{"formula": "BeSiN2", "sg": "#29", "xc": "DFT (r2SCAN)", "ΔE_f [eV/atom]": -1.3}
{"formula": "rock salt TaC", "sg": "#225", "case": "under biaxial strain of -1.6% in the (001) plane", "xc": "DFT (r2SCAN)", "remark": "without LO-TO splitting", "highest phonon wavenumber at q = 0 (without LO–TO splitting) [cm-1]": 590}
{"formula": "MoSnSSe3", "sg": "#8", "xc": "rev-vdW-DF2", "ΔE_f [eV/atom]": -0.4}
{"formula": "NbPd2Al", "sg": "#194", "xc": "AM05", "D(E) averaged from about 0.2 eV below to about 0.2 eV above E_F [states/eV per atom]": 0.682}
{"formula": "C2H4O2SSe", "sg": "#7", "case": "P = 6 GPa", "xc": "DFT (LDA)", "hole eff. mass (directional harmonic avg.) [m₀]": 1.099}
{"formula": "GaBPAs", "sg": "#160", "xc": "DFT (LDA)", "softest optical mode frequency at q = 0 (negative if unstable) [cm-1]": 96.84}
{"formula": "C12H16Cl2CuN4O8", "sg": "P-1", "xc": "DFT (LDA)", "remark": "doubtful: it includes the strain energy of another functional's geometry", "ΔE_f [eV/atom]": -0.3}
{"formula": "CrIn2Se2S2", "sg": "#74", "case": "FM ordering", "xc": "DFT-PBEsol", "net magnetization [μB/atom]": 0.4}
{"formula": "Pt5Al3", "sg": "Pbam", "xc": "r2SCAN+SOC", "volume [A^3/atom]": 14}
{"formula": "CuCrO2", "sg": "P63/mmc", "case": "-0.75% biaxial strain in the (0001) plane", "xc": "DFT-PBEsol", "volume [A^3/atom]": 11, "measured": "unstrained CuCrO2 (P63/mmc): volume 10.92 Å³/atom (diffraction)"}
{"formula": "MoPt3", "sg": "#221", "case": "biaxially strained by +1.5% in the (001) plane, cell otherwise fixed", "xc": "PBEsol+DMFT", "maximum long-time d-shell magnetic moment in the paramagnetic phase [μ_B]": 0.849, "largest instantaneous d-shell magnetic moment [μ_B]": 2.004, "mass enhancement factor": 1.415}
{"formula": "Zr2V2C3N", "sg": "#166", "case": "constrained to the Ti2V2C3N lattice", "xc": "optB88-vdW", "calculated E_g [eV]": 0.0}